Computed values

GdScO2 (R-3m) by hybrid DFT (HSE06) => atomic volume 17.4 Å³ per atom
InMg2Sr (No. 216) by HISS => atomic volume 27.3 Å³ per atom
Cu3AgRu2 (No. 38), 3 GPa by hybrid DFT (HSE06) => atomic volume 13.3 Å³ per atom
Cu2AgZn (P4/mmm) by BLYP => atomic volume 14.6 Å³ per atom
stibnite-type bismuth sulfide, -2.4% axial strain in the [001] direction by HSE06+D3(BJ) => atomic volume 23.3 Å³ per atom [observed: unstrained Bi2S3 (Pnma): volume = 25.36 Å³/atom (diffraction)]
mercuric fluoride (No. 225) by PET-OMAD-S (machine-learned potential) => atomic volume 14.1 Å³ per atom [observed: volume = 14.17 Å³/atom (diffraction)]
In3PAsN (No. 44) by PET-MAD-S 1.6 (machine-learned potential) => atomic volume 22.6 Å³ per atom
SnCu2 (No. 227) by DFT (PBEsol) => atomic volume 15.1 Å³ per atom
Al2Ga4N5Sb (No. 156) by hybrid DFT (HSE06) => atomic volume 13.6 Å³ per atom
Ba2Au3Ga (Pmm2) by DFT-LDA => atomic volume 26.4 Å³ per atom
AgNi4 (No. 12) by SevenNet-0 (machine-learned potential) => atomic volume 12.2 Å³ per atom
Al3Ga2P5 (No. 8) by GFN1-xTB (tight binding) => atomic volume 21.8 Å³ per atom